[HSE06] Sr2Au2PAs (space group P-6m2), (11-20) surface, 11.0 Å film: calculated E_g = 0.45 eV
[HSE12s] hexagonal LaSF (lanthanum fluorosulfide) (space group P-6m2, No. 187), (11-20) slab, 16.4 Å thin film: calculated E_g = 2.75 eV [experimental value: bulk LaSF (P4/nmm): optical gap = 2.8 eV (at an unstated temperature)]
[PBEsol] Pb2HgO2Cl2 (space group C2/m), (110) surface, 11.0 Å film: calculated E_g = 2.38 eV
[HSE06] (100)-oriented monoclinic Sc2YN3 surface (space group P21/m, No. 11), 5.6 Å thin film: calculated E_g = 0.71 eV
[HSE06] NiV2O6 (space group Amm2), (010) surface, 5.3 Å film: calculated E_g = 3.82 eV
[PBEsol] (001)-oriented monoclinic ordered PbS0.5Te0.5 surface (space group C2/m, No. 12), 7.2 Å thin film: calculated E_g = 0.00 eV
[BEEF-vdW] Hf2PtGe2 (space group C2/m), (010) surface, 8.1 Å film: calculated E_g = 0.00 eV
[PBEsol] (101)-oriented tetragonal Ga2Ca3O6 surface (space group I4/mmm, No. 139), 7.4 Å thin film: calculated E_g = 1.96 eV
[HISS] (100)-oriented orthorhombic MoW4Nb surface (space group Cmm2, No. 35), 9.5 Å thin film: calculated E_g = 0.00 eV
[r2SCAN] SnNi, (11-20) slab, approximately 14 Å thick, with Al on the outermost Sn sites: calculated E_g = 0.00 eV
[HISS] Hf3RhPd2Al3, (10-10) film, about 12 Å thick (on the ordered crystal's own axes), with Li for the outermost Pd: calculated E_g = 0.00 eV
[HSE06] tetragonal ordered Zr0.75Ti0.25Rh (space group P4/mmm, No. 123): calculated E_g = 0.00 eV
[r2SCAN+rVV10] (11-20)-oriented rhombohedral CrAgTe2 surface (space group R-3m, No. 166), 5.9 Å thin film: calculated E_g = 0.00 eV
[HSE06] (100)-oriented tetragonal Ba2As surface (space group I4/mmm, No. 139), 12.3 Å thin film: calculated E_g = 0.00 eV
[LDA] orthorhombic Al2GaIn2B3P8 (space group P222, No. 16): calculated E_g = 0.55 eV
[HSE12] (11-20)-oriented rhombohedral NiPtF2 surface (space group R-3m, No. 166), 7.0 Å thin film: calculated E_g = 0.00 eV